Simulation summary

formula & space group & system & functional & remark & result & experiment \\
\hline
AlNi$_{7}$ & Fm$\bar{3}$m & neutral B interstitial ($\mathrm{B_{i}}$), 32-atom cell & optPBE-vdW & doubtful & total spin magnetic moment of the cell 7.499 μ_B & - \\
InAlCr$_{2}$Se$_{6}$ & Cm & - & LDA & - & highest spin magnetic moment among all atomic sites 2.795 μ_B & - \\
GaHgRbF$_{6}$ & P312 & neutral vacancy on the F sublattice ($\mathrm{V_{F}}$), 27-atom cell & r²SCAN+D3(BJ) & - & total spin magnetic moment of the cell 1 μ_B; highest spin magnetic moment among all atomic sites 0.293 μ_B & - \\
CrRh & Cmmm & (100) surface, 8.6 Å film & r²SCAN & - & near-Fermi-level density of states (DOS, window half-width ≈ 0.2 eV) 1.317 states/eV per atom & - \\
SnTi$_{3}$C & C2/m & Ti-site Ta ($\mathrm{Ta_{Ti}}$) (site 2 of 2), 1 in 18 & GGA-PBEsol & - & energy of substitution 1.0 eV & - \\
Pt$_{4}$Sr$_{3}$Ge$_{2}$ & C2/m & (001) facet, 8.5 Å film & HSEsol & - & near-Fermi-level density of states (DOS, window half-width ≈ 0.2 eV) 0.396 states/eV per atom & - \\
Ac$_{2}$S$_{2}$Te & P$\bar{3}$m1 & (11$\bar{2}$0) facet, 9.7 Å film & TASK & - & electron affinity 1.1 eV & - \\
Zr2Ga & I4/mcm & - & r²SCAN+rVV10 & - & volume per atom 20 Å3/atom & volume 20.39 Å³/atom (diffraction) \\